crystal	symmetry	case	method	result	observed
fluorite-type ScH2	Fm-3m	-	PET-OMat-S (machine-learned potential)	isotropic shear modulus μ (Hill approximation) 47.84 GPa; Hill-averaged Young's modulus 122.7 GPa; C11 132.5 GPa; C12 74.33 GPa; C44 66.80 GPa; isotropic Poisson ratio (VRH) 0.282	-
MgZnO2	Cm	-	GGA-PBEsol	isotropic shear modulus μ (Hill approximation) 42.44 GPa; Hill-averaged Young's modulus 115.0 GPa; max. Γ phonon freq. (computed cell) 545.2 cm⁻¹; alloy formation enthalpy from the P63mc parent compounds ZnO and MgO -7.181 meV per atom; isotropic Poisson ratio (VRH) 0.355; speed of sound (longitudinal, polycrystalline) 6.662 km s⁻¹	-
half-Heusler ScNiSb	F-43m	-	GGA-PBEsol	isotropic shear modulus μ (Hill approximation) 72.45 GPa; Hill-averaged Young's modulus 179.6 GPa; C11 216.8 GPa; C12 63.62 GPa; C44 69.83 GPa	-
Mo2Ta	P-3m1	-	PET-MAD-S 1.6 (machine-learned potential)	isotropic shear modulus μ (Hill approximation) 83.17 GPa; Hill-averaged Young's modulus 215.8 GPa; C11 286.6 GPa; C12 116.3 GPa; C13 128.9 GPa; C33 274.2 GPa	-
O3-RhNaO2	-	-	GGA-PBEsol	isotropic shear modulus μ (Hill approximation) 70.25 GPa; Hill-averaged Young's modulus 178.5 GPa; C11 282.5 GPa; C12 92.33 GPa; C13 75.19 GPa	-
ZnSe	Cmc21	-	GGA-PBEsol	isotropic shear modulus μ (Hill approximation) 28.20 GPa; Hill-averaged Young's modulus 73.89 GPa; max. Γ phonon freq. (computed cell) 218.3 cm⁻¹; isotropic Poisson ratio (VRH) 0.310; speed of sound (longitudinal, polycrystalline) 4.378 km s⁻¹; transverse wave speed cT in a polycrystalline solid 2.297 km s⁻¹	ZnSe (F-43m): shear modulus 29.1 GPa, Young's modulus 66 GPa (single crystal), longitudinal speed of sound 4.37 km/s, transverse speed of sound 2.46 km/s; ZnSe (zinc blende, F-43m): Poisson's ratio 0.28
LiIrAl2	Fm-3m	-	PET-OMAD-S (machine-learned potential)	isotropic shear modulus μ (Hill approximation) 55.00 GPa; Hill-averaged Young's modulus 144.7 GPa; C11 158.8 GPa; C12 116.5 GPa; C44 102.1 GPa; isotropic Poisson ratio (VRH) 0.315	-
VFeSb	F-43m	-	PET-OMAD-S (machine-learned potential)	isotropic shear modulus μ (Hill approximation) 43.75 GPa; Hill-averaged Young's modulus 120.2 GPa; C11 270.7 GPa; C12 103.5 GPa; C44 27.48 GPa; max. Γ phonon freq. (computed cell) 305.6 cm⁻¹	-
NbSiC2	P-4m2	-	MACE-MPA-0 (machine-learned potential)	isotropic shear modulus μ (Hill approximation) 38.56 GPa; Hill-averaged Young's modulus 106.2 GPa; C11 219.2 GPa; C12 83.30 GPa; C13 118.0 GPa; C33 219.6 GPa	-
NbZrCN	I4_1md	-	PET-OMat-S (machine-learned potential)	isotropic shear modulus μ (Hill approximation) 156.0 GPa; Hill-averaged Young's modulus 389.0 GPa; C11 547.5 GPa; C12 120.6 GPa; C13 124.5 GPa; C33 475.7 GPa	-
zinc-blende BeSe	F-43m	-	PET-OMAD-S (machine-learned potential)	isotropic shear modulus μ (Hill approximation) 51.32 GPa; Hill-averaged Young's modulus 125.6 GPa; C11 124.0 GPa; C12 51.49 GPa; C44 64.80 GPa; isotropic Poisson ratio (VRH) 0.223	-
GaAlPSb	Pmm2	-1.2% uniaxial strain along [010]	GGA-PBEsol	isotropic shear modulus μ (Hill approximation) 37.36 GPa; Hill-averaged Young's modulus 94.73 GPa; elastic strain energy 1.203 meV per atom; stress along the uniaxial loading direction (positive for tension) -1.284 GPa; isotropic Poisson ratio (VRH) 0.268	-
Lu	P6_3/mmc	-	PET-MAD-S 1.6 (machine-learned potential)	isotropic shear modulus μ (Hill approximation) 20.12 GPa; Hill-averaged Young's modulus 52.07 GPa; C11 69.73 GPa; C12 35.05 GPa; C13 23.58 GPa; C33 75.65 GPa	shear modulus 27.1 GPa (hcp, 300 K), Young's modulus 68.6 GPa (hcp, 300 K), C11 86.23 GPa (single crystal, ultrasonic), C12 32 GPa (single crystal, ultrasonic), C13 28 GPa (hcp, single crystal, 300 K, adiabatic), C33 80.9 GPa (single crystal)
Ga3Sr3SiGe2H3	R3	-	PET-OMAD-S (machine-learned potential)	isotropic shear modulus μ (Hill approximation) 34.63 GPa; Hill-averaged Young's modulus 84.36 GPa; max. Γ phonon freq. (computed cell) 1120 cm⁻¹; alloy formation enthalpy from the P3m1 parent compounds SrGaGeH and SrGaSiH -0.150 meV per atom; isotropic Poisson ratio (VRH) 0.218; speed of sound (longitudinal, polycrystalline) 4.435 km s⁻¹	-
HfSiC2	P3m1	-0.8% strain applied along the [1-100] axis	GGA-PBEsol	isotropic shear modulus μ (Hill approximation) 60.35 GPa; Hill-averaged Young's modulus 162.2 GPa; elastic strain energy 0.589 meV per atom; stress along the uniaxial loading direction (positive for tension) -1.654 GPa; isotropic Poisson ratio (VRH) 0.344	-
rock-salt RbF	-	-	GGA-PBE	isotropic shear modulus μ (Hill approximation) 13.32 GPa; Hill-averaged Young's modulus 33.97 GPa; C11 50.28 GPa; C12 12.64 GPa; C44 10.53 GPa	shear modulus 12.7 GPa, Young's modulus 33.35 GPa (NaCl structure, polycrystal, 298 K, Voigt-Reuss-Hill average of single-crystal constants, from single-crystal elastic constants), C11 55.09 GPa (NaCl type, single crystal, 300 K), C12 13.95 GPa (300 K), C44 9.5 GPa (rock-salt)
ordered Ga0.5In0.5N	R-3m	-	GGA-PBEsol	isotropic shear modulus μ (Hill approximation) 110.6 GPa; Hill-averaged Young's modulus 279.9 GPa; C11 358.9 GPa; C12 138.1 GPa; C13 95.30 GPa	-
SnCuAuPd2	P3m1	-	PET-MAD-S 1.6 (machine-learned potential)	isotropic shear modulus μ (Hill approximation) 11.80 GPa; Hill-averaged Young's modulus 34.28 GPa; C11 152.2 GPa; C12 118.8 GPa; C13 79.11 GPa; C33 215.5 GPa	-
Ru2TiSc	P4/mmm	-	PET-OMAD-S (machine-learned potential)	isotropic shear modulus μ (Hill approximation) 72.16 GPa; Hill-averaged Young's modulus 189.9 GPa; max. Γ phonon freq. (computed cell) 312.9 cm⁻¹; alloy formation enthalpy from the Pm-3m parent compounds ScRu and TiRu -7.320 meV per atom; isotropic Poisson ratio (VRH) 0.316; speed of sound (longitudinal, polycrystalline) 5.707 km s⁻¹	-
ordered Ta0.25Nb0.75	Fm-3m	-	PET-OMAD-S (machine-learned potential)	isotropic shear modulus μ (Hill approximation) 20.84 GPa; Hill-averaged Young's modulus 59.81 GPa; max. Γ phonon freq. (computed cell) 206.2 cm⁻¹; alloy formation energy referenced to the Im-3m phases of niobium and tantalum 4.155 meV per atom; isotropic Poisson ratio (VRH) 0.435; speed of sound (longitudinal, polycrystalline) 4.087 km s⁻¹	-
NaCl-type CaTe	-	-2% (111) biaxial strain	GGA-PBEsol	isotropic shear modulus μ (Hill approximation) 26.88 GPa; Hill-averaged Young's modulus 67.17 GPa; elastic strain energy 5.671 meV per atom; average in-plane stress (tensile positive) -1.477 GPa; isotropic Poisson ratio (VRH) 0.249	-
Li8S3O	Pm-3m	-	GGA-PBEsol	isotropic shear modulus μ (Hill approximation) 30.22 GPa; Hill-averaged Young's modulus 74.91 GPa; max. Γ phonon freq. (computed cell) 575.3 cm⁻¹; isotropic Poisson ratio (VRH) 0.239; speed of sound (longitudinal, polycrystalline) 7.074 km s⁻¹; transverse wave speed cT in a polycrystalline solid 4.142 km s⁻¹	-
NaCl-type BaS	-	external pressure of 1.5 GPa	GGA-PBEsol	isotropic shear modulus μ (Hill approximation) 27.17 GPa; Hill-averaged Young's modulus 69.68 GPa; C11 121.0 GPa; C12 19.47 GPa; C44 17.40 GPa	-
Cu3ScGa2O6	C2/m	-	GGA-PBEsol	isotropic shear modulus μ (Hill approximation) 53.02 GPa; Hill-averaged Young's modulus 143.1 GPa; max. Γ phonon freq. (computed cell) 697.3 cm⁻¹; alloy formation enthalpy from the R-3m parent compounds CuGaO2 and CuScO2 27.50 meV per atom; isotropic Poisson ratio (VRH) 0.349; speed of sound (longitudinal, polycrystalline) 6.351 km s⁻¹	-
CsCl	R-3m	-	PET-OMAD-S (machine-learned potential)	isotropic shear modulus μ (Hill approximation) 10.53 GPa; Hill-averaged Young's modulus 26.44 GPa; C11 36.80 GPa; C12 8.64 GPa; C44 8.65 GPa; isotropic Poisson ratio (VRH) 0.256	CsCl (Pm-3m): shear modulus 10.1 GPa, Young's modulus 25 GPa; CsCl (cubic, Pm-3m): Poisson's ratio 0.27 (polycrystal, 293 K)
YNaSe2	R-3m	-2.4% (0001) biaxial strain	GGA-PBEsol	isotropic shear modulus μ (Hill approximation) 28.09 GPa; Hill-averaged Young's modulus 70.33 GPa; C11 101.8 GPa; C12 30.20 GPa; C13 26.14 GPa	-
CdO	Fm-3m	-	GGA-PBEsol	isotropic shear modulus μ (Hill approximation) 49.02 GPa; Hill-averaged Young's modulus 132.3 GPa; C11 217.2 GPa; C12 110.6 GPa; C44 46.37 GPa; isotropic Poisson ratio (VRH) 0.349	-
rock-salt TlBr	-	-	GGA-PBE	isotropic shear modulus μ (Hill approximation) 6.52 GPa; Hill-averaged Young's modulus 17.24 GPa; C11 34.63 GPa; C12 7.07 GPa; C44 3.74 GPa	TlBr (CsCl type, Pm-3m): shear modulus 8.96 GPa (single crystal, 298 K, Hill average of single-crystal constants, ultrasonic pulse); TlBr (Pm-3m): Young's modulus 24 GPa
epsilon-FeSi	P213	-	PET-OMAD-S (machine-learned potential)	isotropic shear modulus μ (Hill approximation) 128.1 GPa; Hill-averaged Young's modulus 320.1 GPa; C11 367.7 GPa; C12 136.1 GPa; C44 136.9 GPa; isotropic Poisson ratio (VRH) 0.250	shear modulus 116.5 GPa (ultrasonic interferometry with synchrotron X-rays), Young's modulus 310 GPa, C11 346.3 GPa (single crystal, 6.5 K, ultrasonic pulse-echo), C12 105.8 GPa (single crystal, 6.5 K, ultrasonic pulse-echo), C44 125.2 GPa (single crystal, 300 K)
rhombohedral Al4C3	-	external pressure of 16 GPa	GGA-PBEsol	isotropic shear modulus μ (Hill approximation) 127.0 GPa; Hill-averaged Young's modulus 320.6 GPa; C11 413.5 GPa; C12 181.9 GPa; C13 90.56 GPa	-
chalcopyrite InAgS2	-	-	PET-OMAD-S (machine-learned potential)	isotropic shear modulus μ (Hill approximation) 15.30 GPa; Hill-averaged Young's modulus 42.33 GPa; C11 73.15 GPa; C12 55.74 GPa; C13 54.72 GPa; C33 69.30 GPa	-
YVO4	I41/amd	-	GGA-PBEsol	isotropic shear modulus μ (Hill approximation) 50.58 GPa; Hill-averaged Young's modulus 135.2 GPa; C11 247.1 GPa; C12 50.50 GPa; C13 87.36 GPa	Young's modulus 133 GPa, C11 244.5 GPa (zircon, 300 K, ultrasonic), C12 48.9 GPa, C13 81.2 GPa